{"compound": "USb2", "space_group": "P4/nmm", "system": "+1% uniaxial strain along [110]", "method": "PET-OMat-S (machine-learned potential)", "volume [Å3/atom]": 27.2, "experiment": "unstrained USb2 (P4/nmm): volume 26.59 Å³/atom (diffraction)"}
{"compound": "Ti4MoGeSi2", "space_group": "Cmmm", "method": "HSE06", "density of states N(E) averaged over approximately E_F ± 0.4 eV [states/eV per atom]": 0.539}
{"compound": "YPb3", "space_group": "Pm-3m", "method": "mBEEF", "remark": "doubtful", "density of states N(E) averaged over approximately E_F ± 0.2 eV [states/eV per atom]": 0.501, "mean Fermi velocity ⟨v_F⟩ [10⁵ m/s]": 6.465}
{"compound": "Y3O4At", "space_group": "P4/mmm", "method": "HSE06", "formation enthalpy [eV atom⁻¹]": -3.38}
{"compound": "Ni6ZnIn", "space_group": "P-6m2", "method": "v2-sregTM", "calculated E_g [eV]": 0.00}
{"compound": "strontium superoxide", "space_group": "P2/m", "method": "r²SCAN", "volume [Å3/atom]": 14.8}
{"compound": "alpha-tin monoxide", "method": "rVV10", "volume [Å3/atom]": 18.7, "experiment": "volume 17.48 Å³/atom (diffraction)"}
{"compound": "MgGa2SnN4", "space_group": "Pmm2", "method": "DD-RSH-CAM", "calculated E_g [eV]": 1.85}
{"compound": "FeCoSi", "space_group": "P63/mmc", "system": "fixed FeCoGa cell", "method": "PBEsol+DMFT", "max. long-lived d moment (PM state) [Bohr magnetons]": 1.738, "max. instantaneous d moment [Bohr magnetons]": 2.279, "quasiparticle mass enhancement factor m*/m_b": 3.468}
{"compound": "Si2CGe", "space_group": "Cmm2", "system": "+2% strain applied along the [001] axis", "method": "r²SCAN", "calculated E_g [eV]": 0.00}
{"compound": "PdZn4", "space_group": "Immm", "method": "PBEsol", "formation enthalpy [eV atom⁻¹]": -0.25}
{"compound": "Rb2LiAuH6", "space_group": "I4/mmm", "method": "HSE06", "calculated E_g [eV]": 3.33}
{"compound": "Hf2MoCd", "space_group": "P4/mmm", "method": "OFR2", "calculated E_g [eV]": 0.00}
{"compound": "infinite-layer LaNiO2", "system": "15 GPa", "method": "r²SCAN", "density of states N(E) averaged over approximately E_F ± 0.2 eV [states/eV per atom]": 0.130, "spin polarisation of the electronic states near the Fermi level [%]": 50.25, "maximum local spin moment [Bohr magnetons]": 0.886}
{"compound": "PbMgSn2Se4", "space_group": "Cmmm", "method": "HSE06", "formation enthalpy [eV atom⁻¹]": -0.67}
{"compound": "Ag2Cu4Al", "space_group": "R3m", "method": "PET-OMat-S (machine-learned potential)", "compression modulus [GPa]": 114}